First-principles data

With rVV10, we obtain for C7H4Br2S (space group P2_1/m) (remark: doubtful) an electron effective mass of 1.80 m₀.
Calculations on C8H6N2S6 (space group P2_1/c) (at 1 GPa) with r2SCAN+D3(BJ)-ATM yield a directionally averaged hole effective mass (harmonic mean) of 0.978 m₀.
Calculations on Co6Ni2SiGe3 (space group P3m1) with PBEsol yield an E_form of -0.29 eV per atom.
Calculations on CaFe3O4 (space group Pm-3m) (120° magnetic order) with PBEsol yield a net magnetic moment μ of 0.00 μB per atom.
Calculations on C10H18 (space group P2_1/c) (at 1.5 GPa) with HSE06+D3 yield a calculated electronic band gap of 7.70 eV.
Calculations on CrFe5Cu2 (space group I4/mmm) with r2SCAN (remark: doubtful) yield an E_form of 0.15 eV per atom.
With LDA, we obtain for AgIn (space group Pm-3m) a volume per atom of 19.1 Å3/atom.
With PBEsol, we obtain for stannite-type Cu2HgGeS4 a volume per atom of 19.6 Å3/atom. Experimentally, it has a volume of 19.84 Å³/atom (diffraction).
Calculations on Pb4SeSTe2 (space group I-4) with PBEsol yield an electron effective mass of 0.46 m₀.
Calculations on LiMgLa2Ir2Si4 (space group C222) with PET-OMat-S (machine-learned potential) (remark: without LO-TO splitting) yield a highest Γ-point phonon frequency of 459 cm⁻¹.
Calculations on VTiTaC3 (space group Imm2) with r2SCAN yield an E_form of -0.80 eV per atom.
Calculations on Zr2CrTi2Mn (space group Cmcm) with LDA yield a calculated electronic band gap of 0.00 eV.
Calculations on TlNiScF6 (space group P312) with HSE06 yield a highest spin magnetic moment among all atomic sites of 1.789 μ_B.
With r2SCAN, we obtain for V6CrOsRu4 (space group Immm) a density of states N(E) averaged over approximately EF ± 0.4 eV of 1.081 states/eV per atom.
Calculations on ZnB2SiO6 (space group R-3) with PBEsol yield an electron effective mass of 0.69 m₀.
With r2SCAN, we obtain for Cd4Mg2SeTe5 (space group Cm) (in the unit cell of Hg4Mg2SeTe5) a directionally averaged hole effective mass (harmonic mean) of 0.292 m₀.
Calculations on c-TiS2 (-1% equibiaxial strain in (110)) with r2SCAN yield a volume per atom of 19.4 Å3/atom. Measurements on unstrained TiS2 (C2/m) find a volume of 39.12 Å³/atom (diffraction).
Calculations on Ag2HgGeS2Se2 (space group Fmm2) with r2SCAN+D3(BJ) (remark: doubtful: it includes the strain energy of another functional's geometry) yield an E_form of -0.26 eV per atom.
With LDA, we obtain for KBiN2 (space group Fd-3m) an E_form of 0.87 eV per atom.
Calculations on GaNbO4 (space group Cmmm) with HSE06 yield an E_form of -2.38 eV per atom.
Calculations on Sc3GaAl4N8 (space group Cm) with MS-B86bl yield an electron effective mass of 0.33 m₀.
With LDA, we obtain for Ba2CaMgCd2P2As2 (space group Cm) a calculated electronic band gap of 0.77 eV.
With PBEsol, we obtain for HgTe (space group P6_3/mmc) (at 1 GPa) a density of 8.337 g/cm3 and a relative volume variation of -2.772 %. Experiment gives HgTe (coloradoite, F-43m) at ambient pressure a density of 8.0855 g/cm³ (X-ray).
Calculations on BaPbO2 (space group P4/mmm) (on the lattice of BaCaO2) with MACE-MPA-0 (machine-learned potential) yield an isotropic shear modulus μ (Hill approximation) of 41.34 GPa, an E_Hill of 110.5 GPa, a C11 of 152.1 GPa, a C12 of 103.3 GPa, a C13 of 69.96 GPa and a C33 of 227.1 GPa.
With HSE06, we obtain for KNaUCl6 (space group Cm) a net magnetic moment μ of 0.22 μB per atom.
Calculations on HfNb2MoC4 (space group C2/m) (+1.5% uniaxial strain along [001], other dimensions held) with r2SCAN yield a density of states N(E) averaged over approximately EF ± 0.2 eV of 0.405 states/eV per atom, an E_strained − E_unstrained of 3.595 meV per atom and a stress along the uniaxial loading direction (positive for tension) of 6.870 GPa.
Calculations on Mn2NiZnC (space group P4/mmm) (all spins aligned parallel) with AM05 yield a net magnetic moment μ of 0.81 μB per atom.
With PBEsol, we obtain for MgPtPd2 (space group P4/mmm) (remark: without LO-TO splitting) a highest Γ-point phonon frequency of 273 cm⁻¹.
With r2SCAN, we obtain for C (space group Fd-3m) a density of 3.527 g/cm3, a mean nearest-neighbour (NN) spacing of 1.543 Å, a lattice constant a of 3.563 Å and an average distance from the C site to its 4 nearest neighbors of 1.543 Å. As measured, it has a density of 3.51 g/cm³ (diamond, type IIa) and a = 3.56 Å (diamond).
Calculations on Ru2In3Pb (space group Pmma) with rev-vdW-DF2 yield a density of states N(E) averaged over approximately EF ± 0.4 eV of 0.592 states/eV per atom.
Calculations on Hf6MoCu (space group Pmmm) (in the unit cell of Ti6MoCu) with MACE-MPA-0 (machine-learned potential) yield a K0 of 246 GPa.
With r2SCAN, we obtain for Zr3W3Ir2 (space group Pmm2) (on the lattice of Zr3Nb3Ir2) a density of states N(E) averaged over approximately EF ± 0.2 eV of 0.684 states/eV per atom.